DFT results

compound & symmetry & case & method & remark & result & experiment \\
\hline
ordered Sn$_{0.125}$Si$_{0.875}$ & No. 38 & uniaxial strain ∥ [001]: +0.75% & mTASK & - & theoretical band gap 0.76 eV & - \\
MgO & R3m & - & HSE06 hybrid DFT & - & volume 11.8 Å³ per atom & MgO (Fm-3m): volume 9.33 Å³/atom (diffraction) \\
Nb3In & P4/mmm & - & r2SCAN meta-GGA & - & volume 18.9 Å³ per atom & Nb3In (Pm-3n): volume 18.64 Å³/atom (diffraction) \\
SrAlLaIn & No. 99 & - & optB88-vdW & doubtful & mean Fermi velocity 3.853 10⁵ m/s & - \\
PdPtAgGa & No. 139 & biaxially strained by -1% in the (001) plane & DFT (PBEsol) & - & lowest optical phonon at the zone centre (negative if imaginary) 82.19 cm⁻¹ & - \\
ordered MnAs$_{1.5}$P$_{2.5}$ & No. 1 & - & SevenNet-l3i5 (machine-learned potential) & - & elastic Debye temperature 366.8 K & - \\
MgZn3Zr4Rh4 & I4mm & -2.4% uniaxial strain along [001], other dimensions held & r2SCAN meta-GGA & - & density of states within about 0.4 eV of the Fermi level 0.568 states/eV per atom; energy relative to the unstrained cell 6.341 meV/atom; uniaxial stress, positive in tension -5.285 GPa & - \\
orthorhombic Sb2Se3 & Pnma & -1% biaxial strain in the (010) plane & rVV10 & doubtful & energy relative to the unstrained cell 0.858 meV/atom & - \\
CdS & No. 136 & - & DD-r2SCANH+SOC & - & theoretical smallest direct gap 2.870 eV & CdS (P63mc): band gap 2.4 eV (295 K) \\
Ca$_{2}$PF & No. 59 & biaxially strained by +3% in the (001) plane & GW (G₀W₀@HSE06) & - & theoretical smallest direct gap 2.813 eV & - \\
ZrSiO$_{4}$ & No. 216 & - & r2SCANh & - & theoretical band gap 6.23 eV & ZrSiO4 (amorphous): band gap 6.0 eV \\
VCr$_{2}$ & No. 139 & - & r2SCAN meta-GGA & - & density of states within about 0.2 eV of the Fermi level 0.478 states/eV per atom; mean Fermi velocity 5.473 10⁵ m/s; shear modulus (Hill average) 105.8 GPa; Young's modulus (Hill average) 278.9 GPa; elastic constant C11 484.3 GPa; elastic constant C12 141.0 GPa & - \\